Volume: theory against experiment

B11 ZrAg. In the lab it is 19.85 Å³/atom (diffraction). Calculations give 20 Å³/atom with r²SCAN, 18.86 Å³/atom with LDA, 20.66 Å³/atom with BEEF-vdW, 19.37 Å³/atom with PBEsol, 20.04 Å³/atom with HSE06, 19.47 Å³/atom with vdW-DF-cx, 20.7 Å³/atom with revPBE and 20.09 Å³/atom with PBE0.

C6H11NO (C2/c). Measurements give 8.73 Å³/atom (diffraction). Calculations give 8.02 Å³/atom with r2SCAN+rVV10.

C18H20N4O4 (P1). Experiment gives 9.30 Å³/atom (100 K, diffraction). Calculations give 8.73 Å³/atom with r2SCAN+rVV10.

BaTm2NiO5 (Pnma). Experiment gives 13.37 Å³/atom (diffraction). Calculations give 13.12 Å³/atom with r2SCAN+U and 13.06 Å³/atom with r²SCAN.

C16H12Br2CuN8 (P-1). In the lab it is 11.72 Å³/atom (293 K, diffraction). Calculations give 11.21 Å³/atom with r2SCAN+rVV10.

ilmenite CoTiO3. Experiment gives 10.27 Å³/atom (diffraction) and 10.31 Å³/atom (diffraction). Calculations give 10.2 Å³/atom with MS2, 10.26 Å³/atom with HSE06, 10.17 Å³/atom with PET-OMATPES (a learned potential that was trained on r2SCAN), at its own relaxed structure and not DFT's, 9.02 Å³/atom with LDA, 10.09 Å³/atom with vdW-DF3-opt2, 10.36 Å³/atom with PBE, 10.19 Å³/atom with r²SCAN and 9.915 Å³/atom with PBEsol.

K2CaP2O7 (P21/c). Experiment gives 14.64 Å³/atom (293 K, diffraction). Calculations give 14.62 Å³/atom with r²SCAN.

TlFe3Te3 (P63/m). Measurements give 22.84 Å³/atom (diffraction). Calculations give 22.55 Å³/atom with r2SCAN+rVV10, 23.54 Å³/atom with PBE, 21.42 Å³/atom with LDA, 21.64 Å³/atom with PBEsol, 23.5 Å³/atom with r²SCAN, 24.21 Å³/atom with PET-OMat-S (machine-learned potential), 23.93 Å³/atom with CHGNet 0.3.0 (machine-learned potential) and 23.72 Å³/atom with SevenNet-l3i5 (machine-learned potential).